Simulation summary

Ga2AlN3 in P3m1, +3% biaxial strain in the (0001) plane
functional: HSE06@PBE
calculated minimum direct band gap: 3.169 eV
experiment: Ga2AlN3 (alloy, P63mc): band gap 4.09 eV (film, photoluminescence peak)

zinc-blende CdTe in F-43m
functional: HSE06@PBE
calculated minimum direct band gap: 1.354 eV
experiment: band gap 1.44 eV (298 K)

Ba2HfZrO6 in P4/mmm, +3% uniaxial strain along [100]
functional: PBEsol
calculated minimum direct band gap: 3.077 eV

SnTiPb2O6 in P4/mmm, no. 123
functional: HSE06
calculated minimum direct band gap: 3.086 eV

ZrS2 in P-3m1, no. 164, -0.5% biaxial strain parallel to (0001)
functional: TASK
calculated minimum direct band gap: 2.132 eV

TlCl in Cmcm
functional: GW (G₀W₀@PBE)
calculated minimum direct band gap: 3.660 eV
experiment: TlCl (Pm-3m): smallest direct gap 3.42 eV

zinc-blende CdSe
functional: GLLB-SC
calculated minimum direct band gap: 1.309 eV
experiment: band gap 1.7 eV (zincblende, 300 K)

PtRb2H6 in Fm-3m, no. 225, lattice fixed to that of Cs2PtH6
functional: HSE06@PBE
calculated minimum direct band gap: 5.105 eV

GaBP2 in P3m1, no. 156
functional: GW (G₀W₀@PBEsol)
calculated minimum direct band gap: 1.745 eV

SnS in Cmcm, no. 63, lattice fixed to that of SnSe
functional: rev-vdW-DF2
calculated minimum direct band gap: 0.821 eV
experiment: unstrained SnS (alpha-SnS, orthorhombic Pnma): smallest direct gap 1.39 eV (single crystal, 27 K, spectroscopic ellipsometry)

ordered Mg0.75Zn0.25O in P4/mmm, no. 123
functional: PBEsol0
calculated minimum direct band gap: 5.994 eV

HfTiO4 in I-4m2, at 5 GPa
functional: vdW-DF-cx
calculated minimum direct band gap: 2.575 eV